Zn3(BO3)2 (C2/c): theory against experiment

Volume. Calculations give 11.13 Å³/atom with r²SCAN. In the lab it is 11.16 Å³/atom (diffraction).